Simulation summary

HSE06 predicts that cristobalite-like GeSe$_{2}$ (I$\bar{4}$2d) has a calculated smallest valence-to-conduction band gap at the same k-point of 2.230 eV. Experimentally, GeSe2 (P21/c) has a band gap of 2.5 eV (crystalline). PW91 predicts that Ti$_{3}$Nb$_{3}$Al$_{2}$C$_{4}$ (titanium niobium aluminum carbide) (P$\bar{3}$m1) has a V/N of 13 A^3/atom. MACE-MPA-0 (machine-learned potential) predicts that ZnGeO$_{3}$ (C2/m) has a heat of formation of -1.7 eV per atom. PBE gives CoZn$_{2}$Al$_{4}$ intermetallic (Cmcm) a net spin moment of 0.0 Bohr magnetons per atom. PBE predicts that MoSb (molybdenum antimonide) (P$\bar{6}$m2) (remark: without LO-TO splitting) has a maximum zone-center phonon frequency (no LO-TO splitting) of 243 cm^-1. PET-OMat-S (machine-learned potential) gives FeB-type LaSi a V/N of 26 A^3/atom. When it is measured, the volume is 25.16 Å³/atom (diffraction). r²SCAN gives Cr$_{4}$TiVC$_{4}$ (chromium titanium vanadium carbide) (C2/m) (same cell size and shape as Cr$_{4}$HfVC$_{4}$) a calculated bandgap energy of 0.0 eV. MACE-MPA-0 (machine-learned potential) gives Ir$_{2}$NiRhAl$_{8}$ intermetallic (C222) a V/N of 16 A^3/atom.